Simulation summary

Calculations on a sheet of HfSeS with PBE yield an electron affinity (EA) of 5.01 eV.
Calculations on Mg4Zn3O7 (C2/m) with r2SCAN yield an electron effective mass of 0.31 m₀.
With PBE+D4, we obtain for the (10-10) facet of Na2LiF3 (P-3m1, no. 164) (5.5 Å thick film) an electron affinity (EA) of 1.78 eV.
With PBEsol, we obtain for Ge_N (site 1 of 4) in YSc2N3 (P2/m, no. 10) (x_Ge = 8.33%) a calculated energy of the lowest unoccupied state relative to the highest occupied state of 0.000 eV.
With LDA, we obtain for Pt2Ni (P-3m1) a calculated band gap E_g of 0.00 eV.
Calculations on ordered Si0.625Ge0.375 (P-43m, no. 215) with PBE yield a calculated density of 3.451 g/cc, an average nearest-neighbor distance of 2.396 angstrom, a lattice parameter along the a axis of 5.566 angstrom, a mean nearest-neighbour (NN) distance of silicon for a coordination number of 4 of 2.404 angstrom and a mean nearest-neighbour (NN) distance of germanium for a coordination number of 4 of 2.420 angstrom.
Calculations on Ba4Sc2TaNbO12 (I4/mmm) with optB88-vdW (remark: doubtful: it includes the strain energy of another functional's geometry) yield an alloy formation enthalpy from the P4/mmm parent compounds Ba2ScTaO6 and Ba2ScNbO6 of -0.110 meV per atom.
With PBEsol, we obtain for Zr_Ta in ordered LiTa0.5Nb0.5O3 (R3, no. 146) (substituted fraction x = 1/4) a substitution energy of 1.55 eV.
With HSE06@PBE, we obtain for the (001) facet of low cristobalite (silica) (10.6 Å thick film) a calculated lowest direct band-gap energy E_dir of 5.499 eV. As measured, bulk SiO2 (P42/mnm) has an optical gap of 8.75 eV (single crystal, 290 K, optical absorption threshold).
Calculations on the (11-20) surface of Ge3Si2C3 (P3m1) (8.2 Å film) with PET-OMat-S (machine-learned potential) yield a surface energy of 0.87 J/m^2.
With PBE, we obtain for Hf_Ti in C49 titanium disilicide (Cmcm, no. 63) (x_Hf = 25%) a DOS within ~0.4 eV of E_F of 0.292 states/eV per atom.
With PBEsol, we obtain for the (11-20) surface of InBSb2 (P3m1) (6.1 Å film) (remark: doubtful) a DOS within ~0.2 eV of E_F of 0.163 states/eV per atom.